DFT results

We ran GFN1-xTB (tight binding) on a sheet of NbSSe (+4.5% uniaxial strain in its plane, at right angles to a shortest lattice vector, other dimensions held) and found that its mean density of states in a window of roughly ±0.2 eV centred on EF is 1.547 states/eV per atom, its elastic strain energy is 9.539 meV per atom and its σ2D (uniaxial, tensile positive) is 2.031 N/m.

When MoSeS [P-3m1] (+1.6% biaxial strain in the (0001) plane, other dimensions held) is calculated with PET-OMat-S+D3(BJ) (machine-learned potential), the elastic strain energy is 7.285 meV per atom and the average of the two in-plane principal stresses (tension taken as positive) is 3.768 GPa.

When F5LiMn2 [Cmcm, no. 63] is calculated with PBE+U, the formation energy is -2.99 eV atom⁻¹.

When Bi2GaInS6 [P-6m2, no. 187] (+3% uniaxial strain along [0001]) is calculated with GLLB-SC, the me* is 0.94 m_e.

When Al3B5N8 [Pmm2, no. 25] (at 3 GPa) is calculated with rev-vdW-DF2, the d_max from N to its first coordination shell is 1.711 Å and the relative volume change is -6.583 %.

We ran GGA-PBE on Ag2CoO4Sn [C2/m, no. 12] (spins alternating (001) planes) (remark: doubtful) and found that its mean density of states in a window of roughly ±0.4 eV centred on EF is 0.246 states/eV per atom.

When F8PbSr3 [Cmmm, no. 65] is calculated with GGA-PBE, the me* is 0.98 m_e.

We ran SevenNet-0+D3(BJ) (machine-learned potential) on Cd2HgMgTe4 [Pm, no. 6] and found that its VRH shear modulus G is 8.28 GPa, its Young's modulus E in the Hill approximation is 23.16 GPa, its Poisson's ratio (Hill) is 0.400, its isotropic aggregate VP is 2.924 km s⁻¹, its speed of sound (shear waves, polycrystal) is 1.196 km s⁻¹ and its Debye temperature from elastic constants is 123.9 K.

Experiment gives La2Al2O6 (R-3c) a formation enthalpy of -3588 kJ/mol, or -3.7185 eV/atom (298 K). We ran SevenNet-l3i5+D3(BJ) (machine-learned potential) on AlLaO3 [I4/mcm, no. 140] and found that its formation energy is -3.43 eV atom⁻¹.

When CoCu2Ni [Pmm2, no. 25] (+0.5% uniaxial strain along [001]) is calculated with EAM (force field), the elastic strain energy is 0.164 meV per atom and the axial stress under uniaxial loading (tensile positive) is 0.908 GPa.

Experimentally, CdS (P63mc) has a volume of 25.12 Å³/atom (diffraction). When wurtzite CdS is calculated with MACE-MPA-0 (machine-learned potential), the V/N is 26.3 Å^3/atom.

When MoTiV4 [F-43m, no. 216] (+0.8% uniaxial strain along [001]) is calculated with GGA-PBEsol, the mean density of states in a window of roughly ±0.2 eV centred on EF is 1.351 states/eV per atom, the elastic strain energy is 0.246 meV per atom and the axial stress under uniaxial loading (tensile positive) is 0.875 GPa.

We ran GGA-PBEsol on MgCu2 [Fd-3m] and found that its lowest zone-centre optic mode frequency (negative when imaginary) is 111.7 1/cm.

When Ni6TaGeSi [P-6] is calculated with r²SCAN, the calculated VBM–CBM gap is 0.00 eV.

When cubic perovskite BaO3Ru [Pm-3m, no. 221] (+2% uniaxial strain along [111], other dimensions held) is calculated with GGA-PBE (remark: doubtful), the mean density of states in a window of roughly ±0.2 eV centred on EF is 0.492 states/eV per atom and the maximum spin magnetic moment on a single atom is 1.254 μB.

When O4SiSn [C2, no. 5] is calculated with GGA-PBEsol, the me* is 0.63 m_e.

When C3GeSi3Sn [R3m, no. 160] (+0.5% uniaxial strain along [1-100]) is calculated with GGA-PBEsol, the average lateral strain is -0.097 %.

Experiment gives Al0.5Ga1.5O3 (alloy, monoclinic beta, C2/m) a band gap of 5.15 eV (film, XPS energy loss onset). When AlGa3O6 [R3, no. 146] is calculated with HSE06@PBE, the calculated VBM–CBM gap is 5.06 eV.

When MgCdZnO3 [P3m1] (+1% biaxial strain in the (0001) plane, other dimensions held) is calculated with MACE-MPA-0 (machine-learned potential), the lowest zone-centre optic mode frequency (negative when imaginary) is 34.48 1/cm.

We ran r²SCAN on O3-NaO2Ru (-3% uniaxial strain along [0001]) and found that its calculated VBM–CBM gap is 0.00 eV.

When S2W (P63/mmc) is measured, the smallest direct gap is 1.98 eV (300 K, A exciton transition energy, exciton binding not added). When 2H-S2W is calculated with DFT-LDA, the calculated direct gap Eg,dir is 1.884 eV.

When MgNi2In [Fm-3m] (on the lattice of MgAg2In) is calculated with r²SCAN, the D(EF) is 0.772 states/eV per atom and the Fermi velocity averaged over the Fermi surface is 4.975 10⁵ m/s.

We ran PET-OMat-S (machine-learned potential) on Al4IrPd [P4/mmm, no. 123] and found that its compression modulus is 120 GPa.

We ran GGA-PBEsol on CsKSiF6 [F-43m] (+1.5% uniaxial strain along [110]) and found that its ρ_calc is 3.325 g/cm^3, its average nearest-neighbor distance is 2.004 Å, its shortest bond length from F to its first coordination sphere is 1.710 Å, its d_max from F to its first coordination shell is 1.712 Å and its average lateral strain is -0.513 %.

When HfNb2O9Pb3 [Cmmm, no. 65] (+0.5% biaxial strain in the (001) plane) is calculated with WC, the V/N is 13.6 Å^3/atom.

When CoMgO2 [P3m1, no. 156] is calculated with DFT-LDA (remark: not the ground state), the maximum spin magnetic moment on a single atom is 2.223 μB.

We ran B3LYP on BaCdFP [P4/nmm, no. 129] and found that its calculated VBM–CBM gap is 2.31 eV.

We ran GGA-PBEsol on MoP [P-6m2, no. 187] and found that its lowest zone-centre optic mode frequency (negative when imaginary) is 410.4 1/cm.

We ran PET-MAD-S 1.6+D3(BJ) (machine-learned potential) on MoSe3TeW [P3m1, no. 156] (+2% biaxial strain in the (0001) plane, other dimensions held) and found that its elastic strain energy is 9.784 meV per atom and its average of the two in-plane principal stresses (tension taken as positive) is 3.495 GPa.

When HfTiO4 [I-4m2] (-1% biaxial strain in the (001) plane) is calculated with GGA-PBEsol, the elastic strain energy is 2.348 meV per atom and the average of the two in-plane principal stresses (tension taken as positive) is -2.834 GPa.

We ran GW (G0W0@PBE) on AlN2Sc [P3m1, no. 156] and found that its calculated VBM–CBM gap is 4.43 eV.

When GaGe2S5Sc [P3m1, no. 156] (at 6 GPa) is calculated with rev-vdW-DF2, the relative volume change is -8.704 %.